Sn8Si4TeSe5S10 [P1] by HSE06, on the structure from r2SCAN+rVV10 => high-frequency dielectric constant (HSE06) 7.55
OsPS [P21/c] by HSE06, on the structure from r2SCAN+rVV10 => high-frequency dielectric constant (HSE06) 13.58
6H-SiC [P63mc] by HSE06, on the structure from r2SCAN => high-frequency dielectric constant (HSE06) 6.45 [experimental value: electronic permittivity = 6.7 (6H, 300 K)]
Au5Gd3O12 [P-1] by HSE06, on the structure from r2SCAN => high-frequency dielectric constant (HSE06) 5.47
RbAsP2O7 [C2] by HSE06, on the structure from r2SCAN => high-frequency dielectric constant (HSE06) 2.54
ReTeSe [F-43m] by HSE06, on the structure from r2SCAN+rVV10 => high-frequency dielectric constant (HSE06) 14.85
CuThPSe [P3m1] by HSE06, on the structure from r2SCAN => high-frequency dielectric constant (HSE06) 10.22
TeSeO4 [Cc] by HSE06, on the structure from r2SCAN+rVV10 => high-frequency dielectric constant (HSE06) 4.23
Ta2YO5N [P21] by HSE06, on the structure from r2SCAN => high-frequency dielectric constant (HSE06) 4.97
ZnBaClF3 [Cmc21] by HSE06, on the structure from r2SCAN => high-frequency dielectric constant (HSE06) 2.62
ThYO2N [P3m1] by HSE06, on the structure from r2SCAN => high-frequency dielectric constant (HSE06) 5.11
Zr3Ca2O8 [C2/m] by HSE06, on the structure from r2SCAN => high-frequency dielectric constant (HSE06) 3.52
InSbTe3 [R3m] by HSE06, on the structure from r2SCAN+rVV10 => high-frequency dielectric constant (HSE06) 21.50
hematite (Fe2O3) by HSE06, on the structure from r2SCAN+U => high-frequency dielectric constant (HSE06) 6.12 [experimental value: electronic permittivity = 6.7 (single crystal, along c, infrared reflectivity)]
Ti4HgCa3O12 [P21/m] by HSE06, on the structure from r2SCANh => high-frequency dielectric constant (HSE06) 5.33
monoclinic WO3 [P21/c] by HSE06, on the structure from r2SCAN+U => high-frequency dielectric constant (HSE06) 4.99 [experimental value: electronic permittivity = 5 (300 K)]
1T'''-MoS2 by HSE06, on the structure from r2SCAN+rVV10 => high-frequency dielectric constant (HSE06) 16.17 [experimental value: MoS2 (2H, P63/mmc): electronic permittivity = 15.2 (in the basal plane, infrared reflectivity)]
perovskite TiCdO3 [Pnma] by HSE06, on the structure from r2SCAN => high-frequency dielectric constant (HSE06) 5.71
MoTiMgO6 [P3] by HSE06, on the structure from r2SCANh => high-frequency dielectric constant (HSE06) 4.48
MoPo2 [P63/mmc] by HSE06, on the structure from r2SCAN+D4 => high-frequency dielectric constant (HSE06) 16.88
Li2HfMoO6 [R3] by HSE06, on the structure from r2SCAN+U => high-frequency dielectric constant (HSE06) 4.71
HoTaF8 [Cccm] by HSE06, on the structure from r2SCAN => high-frequency dielectric constant (HSE06) 2.00
GaN [P63mc] by HSE06, on the structure from r2SCAN => high-frequency dielectric constant (HSE06) 4.10 [experimental value: GaN (wurtzite, P63mc): electronic permittivity = 5.35 (high-frequency)]
KAsP2O7 [P21/c] by HSE06, on the structure from r2SCAN => high-frequency dielectric constant (HSE06) 2.39